Task: estimate the DFT (PBEsol) result for Ba4InSnSb2O12 (No. 166).
Answer: bulk modulus K 142 GPa

Q: What does DFT (r2SCAN) give for LiIn4Se5 (No. 166)?
A: The bulk modulus K is 43 GPa.

Q: What does DFT (r2SCAN) give for ScCoB4 (No. 65)?
A: The bulk modulus K is 235 GPa.

Q: What does DFT (PBEsol) give for AcPdGe3 (I4mm)?
A: The bulk modulus K is 97 GPa.

Q: What does DFT (r2SCAN) give for GeWO5 (No. 82)?
A: The bulk modulus K is 184 GPa.

Task: estimate the DFT (r2SCAN) result for Li13Ni6Ge5O21F3 (No. 8).
Answer: bulk modulus K 130 GPa

Task: estimate the r2SCAN+rVV10 result for CuAu2TaTe4 (No. 111).
Answer: bulk modulus K 35 GPa

Q: What does DFT (r2SCAN) give for MgTa4O11 (No. 5)?
A: The bulk modulus K is 155 GPa.

Task: estimate the r2SCAN+U result for monazite-type cerium vanadate (No. 14).
Answer: bulk modulus K 106 GPa
When CeVO4 (zircon, I41/amd) is measured, the bulk modulus is 118.9 GPa (high-pressure powder XRD).

Task: estimate the DFT (r2SCAN) result for AlTi3Mo2N3 (P4/mmm).
Answer: bulk modulus K 240 GPa

Q: What does r2SCAN+rVV10 give for AuMo3Te3 (P63/m)?
A: The bulk modulus K is 53 GPa.

Q: What does r2SCAN+rVV10 give for Rb2AgAsSe4 (No. 70)?
A: The bulk modulus K is 16 GPa.